{"compound": "CrB-type VB", "method": "revTPSS", "computed bandgap energy [eV]": 0.0, "experimental value": "band gap 0 eV (metallic, no gap)"}
{"compound": "211 MAX phase AlTi2C", "method": "PBEsol+DMFT", "computed bandgap energy [eV]": 0.0, "experimental value": "band gap 0 eV (MAX phase, a metal, no gap)"}
{"compound": "Au2CaSe2", "space_group": "P-3m1, trigonal", "system": "on the lattice of CaAg2Se2", "method": "r²SCAN", "computed bandgap energy [eV]": 0.0}
{"compound": "ScMoSnN", "space_group": "P63mc", "method": "PBEsol+DMFT", "computed bandgap energy [eV]": 0.0}
{"compound": "PtNiSi", "space_group": "P3m1", "system": "+3.6% uniaxial strain along [1-100]", "method": "WC", "computed bandgap energy [eV]": 0.0, "experimental value": "unstrained PtNiSi (P-62m): band gap 0 eV (metallic, no gap)"}
{"compound": "Au2Al2SeS3", "space_group": "P1", "method": "PBEsol+D3", "computed bandgap energy [eV]": 1.2}
{"compound": "MgPbP2O8", "space_group": "C2/m", "system": "on the lattice of MgSnP2O8", "method": "B3PW91", "computed bandgap energy [eV]": 3.1}
{"compound": "ordered Hg0.5Zn0.5Se", "space_group": "Pmn2_1, orthorhombic", "method": "HISS", "computed bandgap energy [eV]": 1.2}